According to BLYP, La2CuSi (No. 225) has a density of states within about 0.2 eV of the Fermi level of 0.907 states/eV per atom and a mean Fermi velocity of 2.662 10⁵ m/s.
According to GGA-PBEsol, RbMgAgTe2 (No. 119) has a shear modulus (Hill average) of 10.86 GPa, a Young's modulus (Hill average) of 28.22 GPa, an elastic constant C11 of 53.53 GPa, an elastic constant C12 of 9.17 GPa and an elastic constant C13 of 12.82 GPa.
According to EAM (force field), MgCuAl (No. 74) (under 10 GPa) has a lowest optical phonon at the zone centre (negative if imaginary) of 75.31 cm⁻¹.
According to GGA-PBEsol, ordered Cs0.25K0.25Rb0.5MgP (No. 107) (biaxial ε∥ = +1%, (100) plane) has a lowest optical phonon at the zone centre (negative if imaginary) of 61.21 cm⁻¹, a mean electronic relative permittivity of 6.387 and a long-wavelength refractive index (mean over directions) of 2.527.
According to r2SCAN meta-GGA, ordered GaTa0.5Nb0.5O4 (No. 65) has a mean electron effective mass of 0.70 m_e.
According to MS-PBEl, AlTe (No. 225) (under uniaxial strain of -0.75% in the [001] direction) has a volume of 24 Å³/atom.
According to BLYP, ordered CaCuP0.5As0.5 (No. 187) (under uniaxial strain of +1.6% in the [1-100] direction) has an energy relative to the unstrained cell of 2.070 meV/atom and a uniaxial stress, positive in tension of 2.017 GPa.
At the HSE06 hybrid DFT level, ZnSnS2 (No. 12) shows a formation energy of -0.4 eV/atom.
According to v2-sregTM, La6Sb2Bi3As (No. 5) has a calculated band gap of 0.0 eV.
At the GGA-PBEsol level, Au2Ag2In (No. 12) shows a density of states within about 0.2 eV of the Fermi level of 0.280 states/eV per atom, a shear modulus (Hill average) of 29.07 GPa, a Young's modulus (Hill average) of 81.01 GPa, a Drude plasma energy (mean over directions) of 8.051 eV, a resistivity times mean free path, ρλ (mean over directions) of 9.595 10⁻¹⁶ Ω m² and a Poisson's ratio (Hill average) of 0.393.
According to GGA-PBEsol, L12 FePt3 (Pm-3m) (remark: not the ground state) has a lowest optical phonon at the zone centre (negative if imaginary) of 109.6 cm⁻¹.
According to HSE06 hybrid DFT, MgTa2O6 (No. 44) has a volume of 12 Å³/atom. In the lab, MgTa2O6 (P42/mnm) shows a volume of 11.38 Å³/atom (diffraction).
At the WC level, In2AsN (No. 123) (under 6 GPa) shows a density of states within about 0.2 eV of the Fermi level of 0.417 states/eV per atom and a mean Fermi velocity of 5.579 10⁵ m/s.
According to rigid-ion Morse (force field), theta-Al2O3 (No. 12) (under uniaxial strain of -1% in the [010] direction) has an energy relative to the unstrained cell of 0.877 meV/atom and a uniaxial stress, positive in tension of -3.202 GPa.
At the GGA-PBEsol level, GaSc4N5 (Imm2) (remark: doubtful) shows a mean electron effective mass of 0.92 m_e.
According to PET-OMat-S (machine-learned potential), Si3C (R-3m) (remark: without LO-TO splitting) has a highest zone-center phonon frequency of 779 cm-1.
At the AM05 level, ordered Rb0.5Cs0.5O3 (No. 65) shows a calculated band gap of 0.0 eV.
According to r2SCAN meta-GGA, RuCo2NiSi8 (No. 123) (biaxial ε∥ = +3%, (001) plane) has a phonon-limited resistivity at 300 K of 36 μΩ cm.
At the rVV10 level, ordered Zr0.5Ti0.5Te2 (No. 12) shows a lowest optical phonon at the zone centre (negative if imaginary) of 46.93 cm⁻¹.
At the GGA-PBEsol level, B2NP (No. 156) (biaxial ε∥ = +3%, (11-20) plane) shows a volume of 9 Å³/atom.
According to r²SCAN+D3(BJ)-ATM, Sr2LaNbO6 (Fm-3m) has a formation energy of -3.2 eV/atom.
At the GGA-PBEsol level, Ac3LuO6 (No. 8) shows a density of 9.408 g/cm³, a mean distance to the nearest neighbour of 2.324 Å, a lattice constant a of 13.81 Å, a lattice constant b of 4.054 Å, a lattice constant c of 6.688 Å and a β of the conventional cell of 116.2 °.
According to GGA-PBEsol, Ag2ScF5 (No. 71) has a lowest optical phonon at the zone centre (negative if imaginary) of 50.44 cm⁻¹, a mean electronic relative permittivity of 3.144 and a long-wavelength refractive index (mean over directions) of 1.773.
At the HSE06 hybrid DFT level, AlPt2Si2 (C2/m) shows an elastic Debye temperature of 314.1 K.
At the r²SCAN+SOC level, PtAl6 (No. 12) shows a density of states within about 0.2 eV of the Fermi level of 0.312 states/eV per atom.
According to r²SCAN+D3(BJ), Hf2TaWS4Se4 (No. 12) has a density of states within about 0.4 eV of the Fermi level of 0.435 states/eV per atom.
At the LDA (VWN) level, FeCuAl (P4/nmm) shows a net magnetic moment of 0.6 μB/atom.
At the PET-OMat-S (machine-learned potential) level, Mo2Pb3Sb (Fmm2) (remark: without LO-TO splitting) shows a highest zone-center phonon frequency of 179 cm-1.
According to r²SCAN+rVV10, WF3 (No. 12) has a volume of 12 Å³/atom.
At the HSE06 hybrid DFT level, Na2YInO4 (No. 10) shows a bulk modulus of 95 GPa.
At the PET-OMat-S (machine-learned potential) level, L12 Mn3Pt (No. 221) (remark: doubtful: the cells may differ in a second way, such as a distortion that only some of them made, so their differences needn't come from the stated change; without LO-TO splitting) shows a highest zone-center phonon frequency of 229 cm-1.
At the SevenNet-0 (machine-learned potential) level, Sr2MgAl (No. 99) shows a volume of 35 Å³/atom.